Formula	Space group	System	Theory	Remark	Result	observed
tetragonal NbGa3(101)/SiO2(100) (I-42d) interface	-	-	r2SCAN+rVV10	-	interface dipole (ID) -0.34 eV	-
Zn3Ta2O8	C2/c	-	r²SCAN	-	electron polaron mass 1.4 m_e	-
stannite Cu2ZnGeSe4	I-42m	interstitial H	HSE	further charges may be stable	transition level (+/-) above E_v 0.81 eV; transition level (+/-) below E_c 0.11 eV	-
HgCd4Te5	R3m	free holes	r2SCAN + spin-orbit coupling	The undoped crystal's own electrons and holes change the coefficient by 10 μV/K or more up to 10¹⁸ per cm³ at 600 K and up to 10¹⁹ at 900 K, and the second set's often at heavier doping and lower temperature too. Those values, of which some even have their sign reversed, hang on the gap, and on giving electrons and holes the same relaxation time. r2SCAN usually makes a gap too narrow. HSE06 gives these bands a gap of 0.75 eV	highest power factor normalised by the relaxation time at 300 K 3.2 ×10¹⁰ W/(m K² s); highest power factor normalised by the relaxation time at 900 K 17 ×10¹⁰ W/(m K² s)	-
VCr4Mn5	P4/mmm	-	r2SCAN + spin-orbit coupling	-	magnetic anisotropy constant K -0.0095 MJ/m³; E_MAE -0.0008 meV per magnetic atom	-
gadolinium orthoniobate (GdNbO4)	P2/c	-	r2SCAN + spin-orbit coupling	-	μ_orb of Gd (spins ∥ [1 0 −0.08]) 0.014 μB; orbital magnetic moment of gadolinium with spins along the b axis 0.015 μB	-
MnAuZn4	P6/mmm	-	r²SCAN	-	principal EFG component V_zz at the Au site -10.2 ×10²¹ V/m²; EFG asymmetry parameter η at the Au site 0.00	-
half-Heusler YNiSb	-	-	revTPSS	-	unit cell dimension a 6.287 Å	a = 6.312 Å (diffraction)
Zr5TiNi6	C2/m	-	r²SCAN	-	worst-axis ρ_0λ 25.2 ×10⁻¹⁶ Ω m²	-
Ba2MgSi2O7	C2/c	O vacancy, site 8f at 0.2 0.16 0.77, in the growth that favours it most	r2SCAN with HSE06 band edges	further charges may be stable	formation energy (charge +2, Fermi level at VBM) -5.35 eV; formation energy (charge +1, Fermi level at VBM) -2.11 eV; formation energy (charge 0, Fermi level at VBM) 1.01 eV	-
rutile TiO2	P42/mnm	Ir on Ti's site	r2SCAN with HSE06 band edges	further charges may be stable	ZPL energy for electron capture by the +1 charge state 1.77 eV; structural relaxation energy after a defect of charge +1 captures an electron 0.53 eV; mean phonon energy ħω for electron capture at q = +1 81 meV; emission maximum assuming radiative electron capture by a center of charge +1 1.24 eV; emission FWHM at 300 K for electron capture in charge state +1 0.51 eV	-
TaAu	P4/nmm	197Au Mössbauer spectrum	r²SCAN	-	Au Mössbauer ΔE_Q -0.50 mm/s; principal EFG component V_zz at the Au site -4.71 ×10²¹ V/m²; EFG asymmetry parameter η at the Au site 0.00	-
NaFe(SeO4)2	C2/m	-	r2SCAN + spin-orbit coupling	-	μ_orb of Fe (spins ∥ [0.79 −0.20 1]) 0.015 μB; μ_orb of Fe (spins ∥ [−0.87 0.79 1]) 0.015 μB	-
TaMn3Pt12	P4/mmm	-	r2SCAN + spin-orbit coupling	-	m_orb(Ta) for M ∥ a -0.006 μB	-
ScTi2N2	Immm	neutral Sc vacancy, Sc-rich	r²SCAN	ends as Ti on Sc's site, 4.3 Å from a vacancy of Ti	change in net magnetic moment 0.0 μB	-
Hf4Co5Zn	P4/mmm	-	r2SCAN + spin-orbit coupling	-	magnetic anisotropy constant K 2.34 MJ/m³; E_MAE 0.44 meV per magnetic atom; magnetocrystalline anisotropy field μ₀H_A 27 T; κ (magnetic hardness) 7.73; upper bound on (BH)_max 10 kJ/m³	-
Ca2Sc2Si2O	I4/mmm	-	HSE06 + spin-orbit coupling	-	intrinsic Seebeck coefficient at 300 K -18 μV K⁻¹; intrinsic Seebeck coefficient at 600 K 5 μV K⁻¹; intrinsic Seebeck coefficient at 900 K 17 μV K⁻¹	-
Al8SiO14	Pmc21	-	r²SCAN	-	n (E ∥ a) 1.649; refractive index for polarisation parallel to the b-axis 1.622; refractive index n_c (E ∥ c) 1.622	-
VCrC2	R-3m	-	r2SCAN + spin-orbit coupling	-	μ_orb of V (spins ∥ [0.50 1 −0.08]) -0.002 μB; μ_orb of Cr (spins ∥ [0.50 1 −0.08]) -0.016 μB	-
Ti6AuGa5	Immm	197Au Mössbauer spectrum	r²SCAN	-	Au Mössbauer ΔE_Q -2.55 mm/s; principal EFG component V_zz at the Au site -24.0 ×10²¹ V/m²; EFG asymmetry parameter η at the Au site 0.09	-
Pbcn Mo2C(010) on Pnma GeSe(100)	-	-	r2SCAN+rVV10 with HSE06 band edges	this method failed a lab check: a barrier's change between two metals on one substrate	φ_Bn 0.10 eV; φ_Bp 1.23 eV	-
cubic CuCl(110)/cubic Si(110) interface, lattice match 2	-	-	r2SCAN+rVV10	-	interfacial dipole step Δ_dip 0.39 eV	-
Bi2Sn4Se7	C2/m	free holes	r2SCAN + spin-orbit coupling	The undoped crystal's own electrons and holes change the coefficient by 10 μV/K or more up to 10²⁰ per cm³ at 300 K, up to 10²⁰ at 600 K and up to 10²¹ at 900 K, and the second set's often at heavier doping and lower temperature too. Those values, of which some even have their sign reversed, hang on the overlap, and on giving electrons and holes the same relaxation time. r2SCAN can close a real gap. HSE06 gives these bands no gap	600 K Seebeck coefficient when doped to 1e+20 carriers per cubic centimeter -10 μV K⁻¹	-
Ba6RhSe2I3	C2/m	-	r2SCAN+rVV10	-	total magnetic moment per atom 0.00 μB/atom	-
V7Sn	I4/mmm	-	r2SCAN + spin-orbit coupling	-	magnetic anisotropy constant K 0.059 MJ/m³; E_MAE 0.0085 meV per magnetic atom	-
tetragonal BiOCl	P4/nmm	Pb on Bi's site	r2SCAN+rVV10 with HSE06 band edges	-	donor ionization energy (+/0) 2.77 eV	-
c-boron nitride	-	point defect P_N, growth conditions giving the lowest defect formation energy	r2SCAN with HSE06 band edges	-	formation energy (charge 0, Fermi level at VBM) 5.50 eV	-
Ce2CuS4	P21/m	-	r²SCAN	-	mean Bader basin volume V_Bader of Ce 19.5 Å^3; mean Bader basin volume V_Bader of Cu 12.0 Å^3; mean Bader basin volume V_Bader of S 24.6 Å^3	-
orthorhombic MoRuP	-	-	r²SCAN	-	energy change from the most favourable altermagnetic order to the most favourable competing order 6.3 meV per magnetic atom	-
silver gallium germanium sulfide (AgGaGeS4)	I-4	-	r²SCAN	-	effective mass of the hole polaron 2.4 m_e	-
V2Sb	I4/mmm	-	r²SCAN	-	spin-wave velocity v_sw (maximum) 83 km/s; spin-wave velocity along the slowest direction 62 km/s	-
KAuI2Br2	P21/c	-	r2SCAN+rVV10	-	principal EFG component V_zz at the Au site 8.13 ×10²¹ V/m²; EFG asymmetry parameter η at the Au site 0.39	-